trigonal HfSnSSe3 [No. 156], under biaxial strain of +3% in the (0001) plane, other dimensions fixed; GW (G₀W₀@PBE); calculated bandgap energy 1.17 eV
TaRuCo2 [P4/mmm], +5.4% shear strain between [110] and [001]; DFT-PBEsol; calculated bandgap energy 0.00 eV
hexagonal InAlTe3 [No. 194]; HSE06+D3(BJ); calculated bandgap energy 0.00 eV
tetragonal TlGaSb2 [No. 115]; DFT-PBE; calculated bandgap energy 0.00 eV
cubic perovskite BaZrO3; GW (G₀W₀@LDA); calculated bandgap energy 4.75 eV [expt.: band gap = 5.3 eV (cubic perovskite)]
triclinic Zn2SeTe [No. 1]; DFT-PBEsol; calculated bandgap energy 0.88 eV [expt.: ZnSe0.5Te0.5 (alloy, F-43m): band gap = 2.3 eV]
Pb8S2Se5Te [Pm]; HSE06@PBE; calculated bandgap energy 0.56 eV
rhombohedral Ga2Al2Sb3As [No. 160], +0.5% (11-20) biaxial strain; HSE06@PBE; calculated bandgap energy 0.84 eV
wurtzite LiF [P63mc]; DFT-HSE06; calculated bandgap energy 10.21 eV [expt.: LiF (Fm-3m): band gap = 14.2 eV (bulk)]
rhombohedral AlBSb2 [No. 160], +2.25% (0001) biaxial strain; DFT-PBEsol; calculated bandgap energy 0.00 eV
monoclinic Zr2P3I3 [No. 6]; PBE+D3(BJ); calculated bandgap energy 0.00 eV
monoclinic Sr [No. 12]; PBE0; calculated bandgap energy 0.00 eV [expt.: Sr (Fm-3m): band gap = 0 eV (a metal, no gap)]